{"compound": "trigonal MgO2Zn", "space_group": "No. 164", "system": "uniaxial strain ∥ [11-20]: -2.4%", "method": "r²SCAN", "remark": "without LO-TO splitting", "highest Γ-point phonon frequency [1/cm]": 678}
{"compound": "tetragonal BaTiO3", "space_group": "P4mm", "system": "+0.75% biaxial strain in the (100) plane", "method": "PBEsol", "remark": "without LO-TO splitting", "highest Γ-point phonon frequency [1/cm]": 522, "measured": "unstrained BaTiO3 (tetragonal perovskite, P4mm): highest zone-centre phonon = 520 cm⁻¹ (powder, 300 K, Raman spectroscopy)"}
{"compound": "CaHgOS", "space_group": "P63mc", "system": "+1.6% biaxial strain in the (0001) plane, other dimensions held", "method": "r²SCAN", "remark": "without LO-TO splitting", "highest Γ-point phonon frequency [1/cm]": 512}
{"compound": "hexagonal MoS4W", "space_group": "No. 187", "method": "PBE+D3(BJ)", "remark": "without LO-TO splitting", "highest Γ-point phonon frequency [1/cm]": 467}
{"compound": "rock-salt indium(III) arsenide", "system": "biaxial ε∥ = -0.8%, (111) plane", "method": "r²SCAN", "remark": "without LO-TO splitting", "highest Γ-point phonon frequency [1/cm]": 119, "measured": "unstrained InAs (F-43m): highest zone-centre phonon = 216.3 cm⁻¹ (Raman line scan)"}
{"compound": "orthorhombic CdHg2Te5Zn2", "space_group": "No. 44", "method": "PET-OMAD-S+D3(BJ) (machine-learned potential)", "remark": "without LO-TO splitting", "highest Γ-point phonon frequency [1/cm]": 191}
{"compound": "monoclinic HfS4Sn", "space_group": "No. 11", "system": "in the HfTiS4 lattice", "method": "PET-OMat-S (machine-learned potential)", "remark": "without LO-TO splitting", "highest Γ-point phonon frequency [1/cm]": 361}
{"compound": "monoclinic Mo4Se7Te", "space_group": "No. 8", "method": "PET-OMat-S+D3(BJ) (machine-learned potential)", "remark": "without LO-TO splitting", "highest Γ-point phonon frequency [1/cm]": 345}
{"compound": "orthorhombic cadmium aluminum oxide", "space_group": "No. 62", "method": "MACE-MPA-0 (machine-learned potential)", "remark": "without LO-TO splitting", "highest Γ-point phonon frequency [1/cm]": 811}
{"compound": "hexagonal MgSe2Zn", "space_group": "No. 186", "system": "biaxial ε∥ = +2.4%, (0001) plane", "method": "PBE", "remark": "without LO-TO splitting", "highest Γ-point phonon frequency [1/cm]": 303}
{"compound": "monoclinic CdS3SeZn3", "space_group": "No. 8", "system": "biaxial ε∥ = +0.8%, (001) plane", "method": "PBE", "remark": "without LO-TO splitting", "highest Γ-point phonon frequency [1/cm]": 302}
{"compound": "orthorhombic BC2N", "space_group": "No. 25", "system": "uniaxial strain ∥ [010]: +3%", "method": "PBE", "remark": "without LO-TO splitting", "highest Γ-point phonon frequency [1/cm]": 1219}
{"compound": "TiSiC2", "space_group": "R3m", "method": "PET-MAD-S 1.6 (machine-learned potential)", "remark": "without LO-TO splitting", "highest Γ-point phonon frequency [1/cm]": 781}
{"compound": "wurtzite zinc(II) sulfide", "system": "uniaxial strain ∥ [1-100]: +1.5%", "method": "PBE", "remark": "without LO-TO splitting", "highest Γ-point phonon frequency [1/cm]": 320, "measured": "unstrained ZnS (F-43m): highest zone-centre phonon = 276.9 cm⁻¹ (inelastic neutron scattering at room temperature)"}
{"compound": "CuAu-ordered GaInSb2", "method": "AM05", "remark": "without LO-TO splitting", "highest Γ-point phonon frequency [1/cm]": 198}
{"compound": "cubic Se8TiZr3", "space_group": "No. 215", "method": "LDA", "remark": "without LO-TO splitting", "highest Γ-point phonon frequency [1/cm]": 260}
{"compound": "tetragonal GeHf2O6Pb", "space_group": "No. 123", "method": "SevenNet-l3i5 (machine-learned potential)", "remark": "without LO-TO splitting", "highest Γ-point phonon frequency [1/cm]": 811}
{"compound": "hexagonal indium(III) phosphide", "space_group": "No. 186", "system": "at 10 GPa", "method": "LDA", "remark": "without LO-TO splitting", "highest Γ-point phonon frequency [1/cm]": 388, "measured": "InP (zinc blende, F-43m) at ambient pressure: highest zone-centre phonon = 302 cm⁻¹ (confocal micro-Raman)"}
{"compound": "SnSSe", "system": "sheet, -1.6% biaxial strain in its plane", "method": "PBEsol", "remark": "without LO-TO splitting", "highest Γ-point phonon frequency [1/cm]": 337}
{"compound": "wurtzite mercuric telluride", "system": "biaxial ε∥ = +2.4%, (11-20) plane", "method": "PBE", "remark": "without LO-TO splitting", "highest Γ-point phonon frequency [1/cm]": 116, "measured": "HgTe (zinc blende, F-43m): highest zone-centre phonon = 116 cm⁻¹ (film, 1.5 K, resonant Raman scattering)"}
{"compound": "tetragonal AlInSb2", "space_group": "No. 122", "system": "biaxially strained by +3% in the (001) plane, cell otherwise fixed", "method": "PBEsol", "remark": "without LO-TO splitting", "highest Γ-point phonon frequency [1/cm]": 283}
{"compound": "orthorhombic Ag2Bi2SSe3", "space_group": "No. 44", "method": "PET-MAD-S 1.6 (machine-learned potential)", "remark": "without LO-TO splitting", "highest Γ-point phonon frequency [1/cm]": 189}
{"compound": "Ba3WO6", "space_group": "R-3", "method": "PET-MAD-S 1.6+D3(BJ) (machine-learned potential)", "remark": "without LO-TO splitting", "highest Γ-point phonon frequency [1/cm]": 790}
{"compound": "ZrTiN2", "space_group": "P-6m2", "system": "-1.5% biaxial strain in the (0001) plane", "method": "PET-OMAD-S (machine-learned potential)", "remark": "without LO-TO splitting", "highest Γ-point phonon frequency [1/cm]": 680}